First-principles data

## rock-salt radium oxide
PBEsol results
bulk modulus: 70 GPa

## CrMnPt₄Al₂ (P4mm)
PET-OMat-S (machine-learned potential) results
bulk modulus: 180 GPa

## Hf2SnSiO8 (P2/m)
MACE-MPA-0 (machine-learned potential) results
bulk modulus: 198 GPa

## CsRbZnH₄ (Cmcm)
PBEsol results
bulk modulus: 17 GPa

## Nb₈Re (I4/mmm)
PBEsol results
bulk modulus: 200 GPa

## FePt₄Ni₄ (I4/mmm)
MACE-MPA-0 (machine-learned potential) results
bulk modulus: 226 GPa

## VRuCoNi (Pmmm)
r2SCAN results
remark: doubtful
bulk modulus: 222 GPa

## Li₄Co₇O₁₆ (P2₁)
PET-OMat-S (machine-learned potential) results
bulk modulus: 103 GPa

## W₂Ru₅Co (Amm2)
PBEsol results
bulk modulus: 334 GPa

## B2 ruthenium aluminide
PBEsol results
bulk modulus: 221 GPa
expt.: bulk modulus = 208 GPa

## Ti₆C₅Se (C2/m)
SevenNet-0 (machine-learned potential) results
bulk modulus: 211 GPa

## InGa₂BP₄ (R3m)
PET-OMat-S (machine-learned potential) results
bulk modulus: 78 GPa

## BaSrScRuO6 (F-43m)
PBEsol results
remark: not the ground state
bulk modulus: 160 GPa

## copper indium telluride (R3m)
PBEsol results
bulk modulus: 49 GPa
expt.: CuInTe2 (I-42d): bulk modulus = 45.4 GPa

## CGeSi₃ (C2/m)
MACE-MPA-0 (machine-learned potential) results
bulk modulus: 82 GPa

## ScAl2SiNO (R-3m)
MACE-MPA-0 (machine-learned potential) results
remark: doubtful: it relaxed to a cell whose proportions differ from the given one's by over 8%
bulk modulus: 106 GPa

## NbMoAuAl₅ (Pmm2)
PET-MAD-S 1.6 (machine-learned potential) results
bulk modulus: 137 GPa

## SrMnZnSb (P4/nmm)
PBEsol results
remark: not the ground state
bulk modulus: 47 GPa

## BaMgSi (P6₃/mmc)
r2SCAN results
bulk modulus: 37 GPa

## Ti₅WZn₂ (I4/mmm)
PET-OMAD-S (machine-learned potential) results
remark: doubtful: the cell is unstable against strain in DFT
bulk modulus: 122 GPa

## Ru2NiSnSi2 (P4/mmm)
PBEsol results
bulk modulus: 203 GPa

## NOF (P212121)
SevenNet-0+D3(BJ) (machine-learned potential) results
remark: doubtful: it relaxed to a cell whose proportions differ from the given one's by over 8%
bulk modulus: 16 GPa

## ZrMn₆GaPb₅ (P6̄m2)
PBEsol results
remark: not the ground state
bulk modulus: 109 GPa

## C28H10F8Te4 (P21/c)
rVV10 results
bulk modulus: 16 GPa